Simulation summary

Formula  Symmetry  System  Theory  Remark  Result  expt.
Mo2Ru2CoIrSi6  Fmm2  applied [010]–[001] shear of +1.2%  r2SCAN  -  mean distance to the nearest neighbour 2.384 Å; shortest distance from Ir to its first shell of neighbours 2.473 Å; longest distance from Ir to its first shell of neighbours 2.526 Å  -
ZrTa2C  Cmmm  -1% biaxial strain in the (001) plane  HISS  -  volume 16 Å³ per atom  -
SnTiSiGeO7  P1  lattice fixed to that of SnHfSiGeO7  HSE06  without LO-TO splitting  highest zone-center phonon 904 cm⁻¹  -
WRuAl  I4mm  -  r2SCAN  -  density 12.13 g/cm³; mean distance to the nearest neighbour 2.600 Å; lattice constant a 2.942 Å; lattice constant c 9.866 Å; mean distance from the W site to its 14 nearest neighbours 2.839 Å  -
Ag2SiSTe2  Cmc21  -  r2SCAN  -  electron effective mass 0.17 electron masses  -
La3P2S  C2/m  -  r2SCAN  -  lattice constant a 7.371 Å; lattice constant b 4.254 Å; lattice constant c 10.40 Å; density 5.202 g/cm³; mean distance to the nearest neighbour 2.979 Å; mean distance from S to its 6 nearest neighbours 3.037 Å  -
BaPt  P6_3/mmc  -  PBEsol  -  formation energy -0.7 eV per atom  -
LaAg2Sn2  I4/mmm  -  r2SCAN  -  volume 25 Å³ per atom  -
CsLuS2  P6_3/mmc  -  r2SCAN+D3(BJ)-ATM  -  calculated smallest direct gap 3.262 eV  -
AsPO2F6  P-1  at 2 GPa  PET-OMAD-S+D3(BJ) (machine-learned potential)  -  lowest optical phonon at the zone centre (negative if imaginary) 51.85 cm⁻¹  -
V2RhGa  P4/mmm  -  HSE06  -  density of states within about 0.2 eV of the Fermi level 0.728 states/eV per atom  -
AuCd2AlS4  I-42m  -  HSE06  -  volume 23 Å³ per atom  -
Na2ZnGeS3Te  Cm  -  WC  -  electron effective mass 0.22 electron masses  -
delafossite PdCoO2  -  applied [11-20]–[1-100] shear of +3.6%  HSE06  -  density of states within about 0.2 eV of the Fermi level 0.078 states/eV per atom  -
CaRuNiO6  P312  -  r2SCAN  without LO-TO splitting  highest zone-center phonon 708 cm⁻¹  -
orthorhombic OsB2  Pmmn  +1% biaxial strain in the (001) plane  PBEsol  -  electron-phonon coupling constant λ 0.507; electrons' mean free path at 300 K 5.939 nm  unstrained OsB2 (Pmmn): electron–phonon coupling constant = 0.5 (by McMillan's formula, inverted McMillan formula)